First-principles data

formula; symmetry; system; method; remark; result; measured
trigonal ZrSiC2; P3m1; -1.5% biaxial strain in the (0001) plane; MACE-MPA-0 (machine-learned potential); -; "energy relative to the unstrained cell 3.805 meV/atom; mean in-plane stress, positive in tension -2.983 GPa"; -
HfTaC2; P4/nmm; -; DFT (PBEsol); -; "density of states within about 0.2 eV of the Fermi level 0.231 states/eV per atom; shear modulus (Hill average) 222.0 GPa; Young's modulus (Hill average) 532.2 GPa; elastic constant C11 569.8 GPa; elastic constant C12 200.0 GPa; elastic constant C13 110.3 GPa"; HfTaC2 (alloy, Fm-3m): Young's modulus = 523.8 GPa
D022 titanium trialuminide; -; -2% uniaxial strain along [110]; DFT (PBEsol); -; "lattice constant a 3.779 Å; lattice constant c 8.583 Å; density 3.491 g/cm³; mean distance to the nearest neighbour 2.645 Å; shortest distance from Al to its first shell of neighbours 2.645 Å; longest distance from Al to its first shell of neighbours 2.859 Å"; "unstrained TiAl3 (D0_22, I4/mmm): a = 3.85, c = 8.59 Å; unstrained TiAl3 (I4/mmm): density = 3.4 g/cm³"
CsCl-type LiAg; Pm-3m; -; r2SCAN meta-GGA; without LO-TO splitting; highest zone-center phonon 322 cm⁻¹; -